First-principles data

At the HSE06 level, La₂PtPdP₂ (space group P6̄m2, no. 187) ((0001) in-plane biaxial strain of -2%) shows a density of states within about 0.2 eV of the Fermi level of 0.256 states/eV per atom and a mean in-plane stress, positive in tension of -5.147 GPa.
According to MS0, wolframite InTaO4 (space group P2/c) has a volume of 12 Å³ per atom. In experiments on it, the volume is 11.98 Å³/atom (diffraction).
At the OFR2 level, Cu₃AgCl₄ (space group I4̄2m, no. 121) shows a mean electron effective mass of 0.21 electron masses.
According to PBEsol, Ga₃AlN₃Sb (space group R3m, no. 160) has a density of states within about 0.2 eV of the Fermi level of 0.337 states/eV per atom, a shear modulus (Hill average) of 40.35 GPa, a Young's modulus (Hill average) of 108.9 GPa, an elastic constant C11 of 175.4 GPa, an elastic constant C12 of 104.0 GPa and an elastic constant C13 of 82.73 GPa.
At the MACE-MPA-0 (machine-learned potential) level, Ba2PdSe (space group R-3m) shows a bulk modulus of 32 GPa.
According to GFN1-xTB (tight binding), Cu₄LiI₅ (space group R3̄m, no. 166) has a bulk modulus of 61 GPa.
According to optB88-vdW, HfRu₂B₂ (space group I4/mmm, no. 139) (remark: without LO-TO splitting) has a highest zone-center phonon frequency of 540 cm⁻¹.
According to HSE06, ZnPd₃Cu₄ (space group Im3̄m, no. 229) has a formation energy of -0.3 eV per atom.
According to HSE06, Mo₂Cu (space group I4/mmm, no. 139) has a density of states within about 0.2 eV of the Fermi level of 0.800 states/eV per atom and a mean Fermi velocity of 3.657 10⁵ m/s.
According to r²SCAN+SOC, MgRuIrSn (space group F4̄3m, no. 216) has a density of states within about 0.2 eV of the Fermi level of 0.335 states/eV per atom and a mean Fermi velocity of 7.319 10⁵ m/s.
At the HSE06 level, Na2Ga2TeSe3 (space group C2) shows a formation energy of -0.9 eV per atom.
At the r²SCAN level, RbVN₂ (space group Fd3̄m, no. 227) shows a formation energy of -0.9 eV per atom.